Calculated properties

formula  space group  observed  functional  remark  V/N [Å^3/atom]
TaAl4  C2/m  -  EAM (force field)  doubtful: it relaxed to a cell whose proportions differ from the given one's by over 8%  16.9
AlGa2P3  P3m1  -  PET-OMAD-S (machine-learned potential)  -  20.2
CaTiN2  I-42d  CaTiN2 (Pmmn): volume = 13.41 Å³/atom (293 K, diffraction)  vdW-DF-C09  -  13.9
rock-salt InN  Fm-3m  InN (P63mc): volume = 15.39 Å³/atom (diffraction)  r2SCAN meta-GGA  -  12.7
Cd2SSe  P4/nmm  -  DFT (PBEsol)  -  21.0
Zr2TiMoSi4  Pm  -  DFT (PBE)  -  16.2
Cs2PtI6  Fm-3m  volume = 40.73 Å³/atom (diffraction)  DFT (PBEsol)  -  40.0
ordered Hf0.5Zr0.5Se2  R-3m  -  DFT (PBEsol)  -  21.0